First-principles data

Calculations on the theta-dinickel silicide(112̄4) surface (P6₃/mmc) (no spin) with DFT (r2SCAN) yield a surface energy σ of 2.0 J m-2.
Calculations on CaHgTi2O6 (R3) with DFT (r2SCAN) yield an E_form of -2.8 eV/atom.
With DFT (r2SCAN), we obtain for SnTa₂MoSe₃S₃ (P1̄) an E_form of -0.9 eV/atom.
Calculations on Zn₂AuGaTe₄ (I4̄2m) (temperature: 600, bands: hse06, carriers: holes, doping: 19) with AMSET without the carriers' screening of phonons (r²SCAN's bands fitted to HSE06's, with spin-orbit coupling) yield an AMSET hole drift mobility at T = 600 K of 56 cm²/(V s), an AMSET-calculated p-type mobility at 600 K along the axis with the second-highest mobility of 55 cm²/(V s), a fraction of hole scattering due to polar phonons in the pure crystal at 600 K of 92 %, an inverse hole lifetime due to polar phonons in the impurity-free crystal at 600 K of 59.8 per ps, a hole mobility at p = 10¹⁹ cm⁻³ and 600 K (AMSET) of 46 cm²/(V s) and an AMSET electrical conductivity at 600 K for a hole concentration of 10¹⁹ cm⁻³ of 73 S/cm.
Calculations on Sr7LaTa6V2O24 (R3) with DFT (r2SCAN) yield a volume per atom of 13 Å³/atom.
With DFT (PBEsol), we obtain for the W₂Mo₂C₃(0001) surface (P6₃/mmc) a surface energy σ of 2.7 J m-2.
With hybrid DFT (HSE06), we obtain for Cs₄Zn₂PbSn (Pmmn) a calculated Eg^dir of 0.83 eV, a calculated E_gap with SO coupling of 0.83 eV, a theoretical density of 4.49 g/cc and a formation energy with respect to competing phases of 1 meV atom⁻¹.
Calculations on Ga₃AlO₆ (R3) with DFT (r2SCAN) yield a volume per atom of 9 Å³/atom.
Calculations on the Ba₂ScIrO₆(111) surface (Fm3̄m) with DFT (r2SCAN) yield a work function of 2.0 eV.
Calculations on ScSbTe₃ (R3m) (temperature: 300) with r²SCAN+rVV10 yield a phonon thermal conductivity κph in the direction where it is highest, from the Boltzmann equation with r2SCAN at 300 K of 3.47 W/m·K, a direction-averaged phonon thermal conductivity of the isotopically pure crystal at 300 K from the Boltzmann transport equation with r2SCAN of 2.72 W/m·K, a Γ_4ph/Γ_total of heat-carrying phonons at 300 K (r2SCAN, BTE) of 7.9 %, a phonon MFP at 50% of cumulative κL at 300 K from the Boltzmann transport equation with r2SCAN of 25.8 nm, a lattice thermal conductivity along the a axis at 300 K from the Boltzmann transport equation with r2SCAN of 3.47 W/m·K and a b-axis lattice thermal conductivity at 300 K from the Boltzmann transport equation with r2SCAN of 3.47 W/m·K.
With r²SCAN, of the electrons alone, at long wavelengths, we obtain for Tl3InSb2Te2Se4 (P-3m1) an optical birefringence of 0.021 and a real part of the refractive index of 4.286.
With phonons alone in r²SCAN, at 300 K, we obtain for ScTiN2 (R-3m) a r2SCAN electron mean free path at 300 K of 6.8 nm.
With DFT (r2SCAN), we obtain for Cu₃Sn (P6₃/mmc) a shear modulus G of 47 GPa and a tensile modulus of 126 GPa. Experiment gives Cu3Sn (Pmmn) a shear modulus of 41.69 GPa (293 K, from Young's modulus and Poisson's ratio measured in compression). Experiment gives Cu3Sn (phase not stated) a Young's modulus of 141 GPa (intermetallic grain in 78Bi-14Cu-8Sn solder, nanoindentation).
With DFT (r2SCAN), we obtain for InAl2F9 (P321) a net spin moment of 0.0 μ_B/atom.
With DFT (r2SCAN), we obtain for the (10-10) surface of MoReB4 (P-6m2) a surface energy σ of 3.1 J m-2.
Calculations on HfNb₄Mo (Pmma) (spin-orbit: if heavy) with Eliashberg theory (on r²SCAN's linear response, with PBEsol's spin-orbit correction) yield an isotropic Eliashberg Tc of 11.7 K, a superconducting transition temperature from anisotropic Eliashberg theory in r2SCAN, including any correction for spin-orbit coupling of 12.0 K, an electron-phonon coupling constant λ of 1.15, a logarithmic average phonon frequency ω_log in r2SCAN, including any spin-orbit correction of 12.8 meV, a Sommerfeld constant from r2SCAN with any spin-orbit coupling correction included of 37.50 mJ/(mol K²) and an intrinsic London penetration depth from r²SCAN, with any correction for spin-orbit coupling of 52 nm.
With DFT (r2SCAN), we obtain for SrGaAsTe (Cmc21) an electronic contribution to the dielectric constant from r2SCAN of 9.21.
With DFT (r2SCAN), we obtain for KNa₂Au₂ (P4₂/mnm) an E_form of -0.3 eV/atom.
With DFT (r2SCAN), we obtain for La₆Al₁₄Sn₁₈Ge₂Sb₁₉ (P3̄m1) a shear modulus G of 28 GPa and a tensile modulus of 71 GPa.
With DFT (r2SCAN), we obtain for the (100) surface of cubic perovskite BaSiO3 (Pm-3m) a surface energy σ of 1.0 J m-2.
With Boltzmann equation in PET-MAD, on a structure that the potential relaxed and DFT didn't, we obtain for MgAs2 (I4122) (temperature: 300) a relative coherence contribution to the lattice thermal conductivity at 300 K (BTE, machine-learned potential) of 1.14 %, a 4-phonon scattering normalised by total scattering for heat-transporting modes at 300 K (phonon Boltzmann equation, MLFF) of 10.5 %, a phonon MFP at 50% of cumulative κL at 300 K from the Boltzmann transport equation with an MLIP of 64.7 nm, a κ_lat (a axis, 300 K, MLIP-BTE) of 5.79 W/m·K, a b-axis lattice thermal conductivity at 300 K (machine-learned interatomic potential, phonon BTE) of 5.79 W/m·K and a lattice contribution to the c-axis thermal conductivity at 300 K from Boltzmann transport theory with a machine learning potential (MLP) of 9.19 W/m·K.
Calculations on Na5AgAl2F12 (R3) with DFT (r2SCAN) yield a theoretical density of 3.50 g/cc and a cohesive energy of the solid of 4.50 eV/atom.
With r²SCAN+rVV10, we obtain for NdScTe₆ (C2/m) a shear modulus G of 23 GPa and a tensile modulus of 59 GPa.
Calculations on LaYTi₂O₄N₂ (Pc) with DFT (r2SCAN) yield an E_form of -3.0 eV/atom.